DFT results

At the DFT-PBE level, SnSi3 [No. 42] ((010)-plane biaxial strain: -0.75%) shows a theoretical band gap of 0.00 eV.
According to DFT-PBEsol, VNbAs2Cl2 [No. 10] ((010)-plane biaxial strain: +2%) has a longest distance from Cl to its first shell of neighbours of 2.500 Å and a strain normal to the (010) plane of -1.251 %.
At the optB88-vdW level, PbSnSSe [No. 160] (remark: without LO-TO splitting) shows a top optical phonon of 182 cm⁻¹.
At the PET-MAD-S 1.6 (machine-learned potential) level, ZrVSiGe [No. 6] shows an energy of formation of -0.51 eV per atom.
According to DFT (r2SCAN), B13Ge2 [No. 166] (remark: without LO-TO splitting) has a top optical phonon of 972 cm⁻¹.
According to PBE+D3(BJ), W3MoSe8 [No. 25] (uniaxially strained by +1.5% along [010]) has a volume of 20.1 Å³ per atom.
At the DFT (r2SCAN) level, Gd2O3 [No. 115] shows an elastic constant C44 of 27.75 GPa, a largest spin moment on one atom of 6.836 μB, a Poisson's ratio (Hill average) of 0.319, a longitudinal speed of sound in a polycrystal of 4.860 km/s, a transverse speed of sound in a polycrystal of 2.507 km/s and an elastic Debye temperature of 329.5 K. Experiment gives Gd2O3 (C2/m) a Debye temperature of 362 K (polycrystal, from elastic constants, sonic resonance). Experiment gives Gd2O3 (cubic, Ia-3) a Poisson's ratio of 0.276 (293 K).
At the DFT (r2SCAN) level, Nb4VC5 [No. 166] (external pressure of 6 GPa) shows a volume of 10.6 Å³ per atom.
At the PET-OMAD-S+D3(BJ) (machine-learned potential) level, AsPS3 [No. 12] (using the AsPSe3 cell parameters) shows a lowest optical phonon at the zone centre (negative if imaginary) of -84.66 cm⁻¹.
At the rVV10 level, MnNBr [No. 187] (external pressure of 3 GPa) (remark: not the ground state) shows a change in volume of -6.850 %.
At the optB86b-vdW level, Pb3GeSn2 [No. 156] shows a density of states within about 0.2 eV of the Fermi level of 0.200 states/eV per atom.
According to DFT (LDA), Ge2In2O5 [No. 164] (remark: doubtful: it includes the strain energy of another functional's geometry) has an energy of formation of -1.21 eV per atom.
At the DFT (r2SCAN) level, NaFeBr4 [P4/mmm] shows an energy of formation of -0.94 eV per atom.
At the hybrid DFT (HSE06) level, Cd3HgZnS5 [No. 8] shows a theoretical band gap of 1.84 eV.
At the PBE+D3(BJ) level, La5Pb3 [P63/mcm] shows a density of states within about 0.4 eV of the Fermi level of 1.090 states/eV per atom.
According to DFT-PBEsol, In2Ga2As3Sb [No. 8] ((001)-plane biaxial strain: -4.5%) has a longest distance from In to its first shell of neighbours of 2.741 Å and a strain normal to the (001) plane of 4.279 %.
According to DFT-PBE, InGa2AlSb4 [No. 8] (under uniaxial strain of +1.5% in the [100] direction, other dimensions fixed) has an energy relative to the unstrained cell of 1.805 meV/atom and a uniaxial stress, positive in tension of 1.260 GPa.
At the DFT-PBE level, double perovskite LiLa2RuO6 ((010)-plane biaxial strain: -2.25%) shows a mean electron mass of 1.57 electron masses.
According to DFT-PBEsol, Sr2ZrHfO6 [No. 8] has a density of 6.432 g/cm³, a mean distance to the nearest neighbour of 2.166 Å, a lattice constant a of 5.836 Å, a lattice constant b of 5.811 Å, a lattice constant c of 8.236 Å and a β of the conventional cell of 90.33 °.
According to optB88-vdW, LiScFe2O4 [P4/mmm] (remark: doubtful: it includes the strain energy of another functional's geometry) has an energy of formation of -2.21 eV per atom.
According to PBE+U, TlCrS2O8 [No. 150] has a lattice constant a of 5.150 Å and a lattice constant c of 8.312 Å.
At the HSE06@PBE level, Tl3AsS3 [No. 160] (+2% (11-20) biaxial strain, out-of-plane dimension fixed) shows a theoretical smallest direct gap of 1.502 eV.
According to DFT (r2SCAN), Al2TeSe [No. 123] (remark: doubtful) has a density of states within about 0.2 eV of the Fermi level of 0.435 states/eV per atom and a mean Fermi velocity of 8.648 10⁵ m/s.
According to WC, CuMnSb [No. 119] has a net moment of 0.00 μB per atom.